First-principles data

According to r2SCAN, Na2MnSnS4 in I-4, no. 82 has a V/N of 25.4 Å3/atom. At the r2SCAN level, CdBi2HfO6 in R3, no. 146 shows a lowest optical phonon frequency at Γ (imaginary shown as negative) of 73.68 1/cm, a mean electronic dielectric constant ε_∞ of 5.320, an isotropically averaged refractive index n(λ → ∞) of 2.307 and a birefringence (n_e − n_o) of -0.091. At the DD-r2SCANH level, ordered InSe0.5S0.5 in Cm, no. 8 (uniaxial strain ∥ [010]: -1%) shows a computed E_gap of 2.01 eV. At the PBE0 level, GaAl2N3 in I-4m2, no. 119 (uniaxial strain ∥ [001]: -3%) shows a computed E_gap of 5.22 eV. In experiments on GaAl2N3 (alloy, P63mc), the band gap is 4.87 eV (film, optical transmittance and reflectance). At the r2SCAN level, ordered Sn0.5Si2.5P4 in Pm, no. 6 (remark: doubtful: the gap is so narrow that the bands may be inverted) shows an electron effective mass of 0.35 m_0. According to r2SCAN+rVV10, Pb5SnS5Te in P3m1, no. 156 (-3% (11-20) biaxial strain) has a lattice parameter a of 4.068 Å, a c-axis length of 22.17 Å, a theoretical density of 7.333 g/cc, an average nearest-neighbor distance ⟨d_NN⟩ of 2.875 Å and a maximum distance from S to its first-shell neighbors of 3.152 Å. At the HSE06 level, ordered Cd0.25Hg0.25Zn0.5S in P-42m, no. 111 (strained +3.6% in shear between [110] and [001]) (remark: without LO-TO splitting) shows a maximum zone-center phonon frequency (no LO-TO splitting) of 305 1/cm. At the r2SCAN level, rock-salt MgSe in Fm-3m (+3.6% uniaxial strain along [001], other dimensions held) (remark: without LO-TO splitting) shows a maximum zone-center phonon frequency (no LO-TO splitting) of 186 1/cm.